Computed values

ThMn (Pm-3m, #221) by r2SCAN -> largest atom-resolved magnetic moment 4.02 Bohr magnetons, saturation magnetization 0.77 T, abs(P(EF)) 49 %, min(E_non-FM) − EFM 47 meV per magnetic atom
YBS3 (P21/c) by r2SCAN -> theoretical density 3.36 g cm⁻³, decomposition energy (negative if stable) 24 meV/atom, E_coh 5.26 eV/atom
Pb2Sb4Te2Se3 (R-3m, #166) by PBE -> formation enthalpy -0.28 eV/atom
BPS3 (R-3, #148) by r2SCANh -> computed band-gap energy 3.96 eV
NaAgCu2Se2 (P4mm) by r2SCAN -> atomic volume 18.0 Å³/atom
Rb2Au3 (R-3m, #166) by r2SCAN -> atomic volume 29.6 Å³/atom; vs experiment: Rb2Au3 (Immm): volume = 28.51 Å³/atom (diffraction)
Fe11Rh2Pt3 (Pm-3m) by r2SCAN -> atomic volume 13.1 Å³/atom
K2NaGaP2 (Ibam) by r2SCAN -> atomic volume 25.4 Å³/atom; vs experiment: volume = 25.56 Å³/atom (diffraction)
Sr2AuBi (Fm-3m), no spin by r2SCAN+rVV10 -> shear modulus μ 24 GPa, E 59 GPa
Th2HfPt3Sn3 (Imm2, #44) by r2SCAN -> formation enthalpy -1.11 eV/atom
WTeSe (P6_3mc, #186) by r2SCAN+D4 -> computed ΔE (lowest direct gap − fundamental gap, free-standing 1L) 0.00 eV, ionisation energy of a free-standing layer 5.11 eV, vacuum level offset ΔE_vac between the two sides of an isolated layer 0.76 eV, computed ΔEg (free-standing 1L − bulk) 0.49 eV, net sheet magnetisation of a free-standing layer 0 μB per nm²
ordered Mg0.5Hg1.5Zr (P4/mmm, #123) by r2SCAN -> net magnetization 0.00 Bohr magnetons per atom